| Compound | Space group | System | Method | Remark | Atomic volume [Å³/atom] | measured |
|---|---|---|---|---|---|---|
| GeSnO4 | No. 65 | - | PBE | - | 11 | - |
| CoCu2Ag3In6 | No. 10 | - | PBE | - | 21 | - |
| SnCuO2 | No. 99 | - | LDA | doubtful: it relaxed to a cell whose proportions differ from the given one's by over 8% | 14 | - |
| CoFe | Cmmm | -2% biaxial strain in the (001) plane | EAM (force field) | - | 11 | unstrained CoFe (Pm-3m): volume 11.66 Å³/atom (diffraction) |